Comparing methods with experiment: formation energy

### rock-salt ScN (Fm-3m)
| source | value | notes |
|---|---|---|
| PBEsol | -2.094 eV/atom | calculated |
| PBE | -1.918 eV/atom | calculated |
| PET-MAD (a learned potential that was trained on r2SCAN), at its own relaxed structure and not DFT's | -2.204 eV/atom | calculated |
| HSE06 | -2.07 eV/atom | calculated |
| r2SCAN | -2.182 eV/atom | calculated |
| PBE0 | -2.078 eV/atom | calculated |
| the RPA on formation and cohesion (on r2SCAN's orbitals) | -2.1 eV/atom | calculated |
| LDA | -2.323 eV/atom | calculated |
| measured | -285 kJ/mol, or -1.48 eV/atom | formation enthalpy, 298 K |
| measured | -313.8 kJ/mol, or -1.626 eV/atom | formation enthalpy, cubic, 298 K |
| measured | -284.5 kJ/mol, or -1.474 eV/atom | formation enthalpy, single crystal, 298 K |

### P2O5 (Fdd2)
| source | value | notes |
|---|---|---|
| PBE+D3 | -1.806 eV/atom | calculated |
| PBE | -1.93 eV/atom | calculated |
| HSE06 | -2.045 eV/atom | calculated |
| MACE-MPA-0 (machine-learned potential) | -2.137 eV/atom | calculated |
| MACE-MPA-0+D3(BJ) (machine-learned potential) | -2.161 eV/atom | calculated |
| the RPA on formation and cohesion (on r2SCAN's orbitals) | -2.08 eV/atom | calculated |
| r2SCAN | -2.112 eV/atom | calculated |
| PBEsol | -2.045 eV/atom | calculated |
| measured | -3096 kJ/mol for P4O10, or -2.292 eV/atom | formation enthalpy, orthorhombic, 298 K |

### orpiment (As2S3) (P21/c)
| source | value | notes |
|---|---|---|
| vdW-DF3-opt2 | -0.163 eV/atom | calculated |
| HSE06 | -0.149 eV/atom | calculated |
| PBEsol | -0.137 eV/atom | calculated |
| rVV10 | -0.25 eV/atom | calculated |
| LDA | -0.145 eV/atom | calculated |
| PET-OMat (a learned potential that was trained on PBE), at its own relaxed structure and not DFT's | -0.124 eV/atom | calculated |
| r2SCAN | -0.17 eV/atom | calculated |
| PBE0 | -0.156 eV/atom | calculated |
| measured | -92 kJ/mol, or -0.19 eV per atom | formation enthalpy, with the value derived for the crystal, at 298 K, by fluorine combustion calorimetry |
| measured | -85.8 kJ/mol, or -0.178 eV/atom | formation enthalpy, α, orpiment, 298.15 K |

### MgBr2·6H2O (C2/m)
| source | value | notes |
|---|---|---|
| r2SCAN+rVV10 | -1.214 eV/atom | calculated |
| measured | -2407 kJ/mol for MgBr2(H2O)6, or -1.188 eV/atom | formation enthalpy, monoclinic, 298.15 K |

### AlB2 (P6/mmm)
| source | value | notes |
|---|---|---|
| SevenNet-0 (machine-learned potential) | -0.072 eV/atom | calculated |
| vdW-DF3-opt2 | -0.048 eV/atom | calculated |
| HSE06 | -0.052 eV/atom | calculated |
| r2SCAN | -0.045 eV/atom | calculated |
| PBEsol+SOC | -0.073 eV/atom | calculated |
| PBE | -0.041 eV/atom | calculated |
| LDA | -0.071 eV/atom | calculated |
| PBEsol | -0.069 eV/atom | calculated |
| measured | -16 kcal/mol, or -0.231 eV/atom | formation enthalpy, 298 K |

### NiH (Fm-3m)
| source | value | notes |
|---|---|---|
| the RPA on formation and cohesion (on PBE's orbitals) | 0.06 eV/atom | calculated |
| the RPA on formation and cohesion (on PBEsol's orbitals) | 0.07 eV/atom | calculated |
| r2SCAN | -0.009 eV/atom | calculated |
| PBE | -0.036 eV/atom | calculated |
| PBEsol | -0.14 eV/atom | calculated |
| PET-OMat-S (machine-learned potential) | -0.051 eV/atom | calculated |
| LDA | -0.235 eV/atom | calculated |
| SevenNet-0 (machine-learned potential) | -0.08 eV/atom | calculated |
| measured | -4.4 kJ/mol, or -0.0228 eV/atom | formation enthalpy |

### Sc5Pb3 (P63/mcm)
| source | value | notes |
|---|---|---|
| optB88-vdW | -0.497 eV/atom | calculated |
| LDA | -0.576 eV/atom | calculated |
| PBE | -0.47 eV/atom | calculated |
| revPBE+D3 | -0.528 eV/atom | calculated |
| PBEsol | -0.538 eV/atom | calculated |
| HSE06 | -0.573 eV/atom | calculated |
| PBE0 | -0.578 eV/atom | calculated |
| r2SCAN | -0.596 eV/atom | calculated |
| measured | -490 kJ/mol, or -0.635 eV per atom | formation enthalpy, give or take 0.03, by direct synthesis calorimetry |

### titanite-type CaAlSiO4F
| source | value | notes |
|---|---|---|
| HSE06 | -3.278 eV/atom | calculated |
| PBEsol | -3.222 eV/atom | calculated |
| SevenNet-l3i5 (machine-learned potential) | -3.153 eV/atom | calculated |
| r2SCANh | -3.465 eV/atom | calculated |
| r2SCAN | -3.435 eV/atom | calculated |
| SevenNet-0+D3(BJ) (machine-learned potential) | -3.256 eV/atom | calculated |
| r2SCAN0 | -3.507 eV/atom | calculated |
| mBEEF | -3.453 eV/atom | calculated |
| measured | -2733 kJ/mol, or -3.541 eV/atom | formation enthalpy, 298.15 K, thermodynamic retrieval using the calorimetric entropy |
| measured | -2728 kJ/mol, or -3.534 eV/atom | formation enthalpy, 298.15 K, thermodynamic retrieval using the calorimetric entropy |